Computed values

Ba$_{4}$Cl$_{5}$F$_{3}$ (space group Pm) | GGA-PBEsol | ΔE$_{f}$ -3.09 eV/atom
ordered PtSe$_{0.5}$Te$_{1.5}$(010) surface (space group Cm), 8.0 Å thick film | r²SCAN | average DOS within approximately ±0.2 eV of the Fermi level 0.573 states/eV per atom
MoGeSi(110) surface (space group I4mm), 9.2 Å thick film | r²SCAN | vacuum work function 4.19 eV
ordered Al$_{0.5}$In$_{0.5}$ (space group P4/mmm) | r2SCAN+rVV10 | average DOS within approximately ±0.4 eV of the Fermi level 0.397 states/eV per atom
C(110) surface (space group Fd$\bar{3}$m), 3.8 Å film with H-terminated surfaces | GGA-PBEsol | electron affinity χ 1.07 eV
RuNi2AgAl4 (space group R-3m), neutral Ru-on-Ni antisite, 32-atom cell | rSCAN | average DOS within approximately ±0.4 eV of the Fermi level 0.322 states/eV per atom
Ag$_{12}$AlSiSb$_{2}$ (space group Fmm2) | GGA-PBEsol | V/N 17.4 Å³ per atom
CaTe$_{2}$ (space group Pa$\bar{3}$) | r²SCAN | ΔE$_{f}$ -1.21 eV/atom
ThAg2 (space group P6/mmm) | GGA-PBEsol | ΔE$_{f}$ -0.18 eV/atom
AlBAs$_{2}$(11$\bar{2}$0) surface (space group R3m), 9.3 Å thick film | GGA-PBE | VBM depth below vacuum 4.92 eV
PtPdGeSi (space group Pmn2$_{1}$), neutral Pt-on-Ge antisite defect (Pt$_{Ge}$), periodic cell with 32 atoms | GGA-PBEsol | average nearest-neighbor outward relaxation at the defect site 0.045 angstrom | maximum change in position of a host atom 0.295 angstrom
ZrO$_{2}$(010) surface (space group Pca2$_{1}$), 5.1 Å thick film | HSE06@PBE | calculated band gap 5.02 eV; vs experiment: bulk ZrO2 (phase not stated): band gap 5.8 eV (indirect)
monoclinic Ga$_{2}$O$_{3}$ | HSE06@PBE | calculated E$_{g}$^dir 3.696 eV; vs experiment: smallest direct gap 4.76 eV (β, monoclinic)
TaNb4Ru5 (space group C2/m), (100) surface, 6.6 Å film | GGA-PBEsol | vacuum work function 4.23 eV
ordered Sc$_{0.8}$Ga$_{0.2}$N (space group C2/m) | GGA-PBE | calculated E$_{g}$^dir 1.279 eV
NaCrSe$_{2}$(11$\bar{2}$0) surface (space group R$\bar{3}$m), 5.5 Å thick film | LDA | vacuum work function 4.14 eV
GeSSe (space group P3m1), free-standing 2D crystal, 2-layer stack | LDA (remark: doubtful) | vacuum work function 5.67 eV
Mg$_{2}$CdPr (space group Fm$\bar{3}$m) | SCAN | V/N 23.9 Å³ per atom
LiIn (space group Pm-3m), (110) surface, 18.9 Å film | optB86b-vdW | vacuum work function 3.65 eV
ordered Zn$_{0.5}$Hg$_{0.5}$Te(11$\bar{2}$0) surface (space group R3m), 6.8 Å thick film | r2SCAN+rVV10 (remark: doubtful: it includes the strain energy of another functional's geometry) | specific surface energy 0.32 J m-2
LaYAl6 (space group P-6m2), (11-20) surface, 16.1 Å film | GGA-PBEsol | average DOS within approximately ±0.2 eV of the Fermi level 0.444 states/eV per atom
HfWN$_{2}$(11$\bar{2}$0) surface (space group P$\bar{6}$m2), 7.4 Å thick film | r²SCAN | average DOS within approximately ±0.2 eV of the Fermi level 0.542 states/eV per atom
ε-InSe (space group P$\bar{6}$m2), free-standing 2D crystal, 1L | HSE06@PBE | electron affinity χ 4.07 eV; vs experiment: InSe (layered, R3m): electron affinity 4.45 eV (few layers)
Y$_{2}$ScAlO$_{6}$(11$\bar{2}$0) surface (space group P$\bar{6}$m2), 7.0 Å thick film | GGA-PBEsol | specific surface energy 1.13 J m-2
InGa4AlN6 (space group P3m1) | PBE0@PBE | calculated largest energy gap near the Fermi level 2.709 eV | calculated energy of the lowest unoccupied state relative to the highest occupied state 2.709 eV
ordered Hf$_{0.2}$Zr$_{0.8}$N (space group Immm) | GGA-PBEsol | a 3.207 angstrom | unit-cell parameter b 4.539 angstrom | lattice parameter c 16.08 angstrom | mass density 8.703 g/cm3 | mean distance to the closest neighbouring atom 2.260 angstrom | shortest nearest-neighbor distance 2.242 angstrom
GaS (space group R$\bar{3}$m), neutral missing S atom (v$_{S}$), periodic cell with 28 atoms | PBE+D3(BJ) | average nearest-neighbor outward relaxation at the defect site -0.259 angstrom | maximum change in position of a host atom 0.288 angstrom
α-quartz SiO2 (space group P3221), (0001) surface, 18.4 Å film | GGA-PBE | specific surface energy 2.17 J m-2; vs experiment: SiO2 (quartz, P3121): mean surface energy 0.78 J/m² (powder)
ordered Cs$_{0.25}$Rb$_{0.75}$Cl$_{0.5}$Br$_{0.5}$ (space group I4/mmm) | GGA-PBE | frequency of the highest optical mode at Γ in the computed cell 108.4 cm-1 | ΔE$_{mix}$ vs. P4/mmm Cs$_{2}$ClBr and P4/mmm Rb$_{2}$ClBr 2.925 meV/atom
Bi$_{2}$AsSbSe$_{3}$Te$_{3}$, free-standing 2D crystal | revPBE (remark: doubtful) | VBM depth below vacuum 5.40 eV
L12 PtNi$_{3}$(111) surface (space group Pm$\bar{3}$m), 6.3 Å thick film | GGA-PBE | net spin moment 0.68 μB/atom
SnGeSe2 (space group R3m), (11-20) surface, 8.2 Å film | HSE06@PBE | calculated E$_{g}$^dir 1.403 eV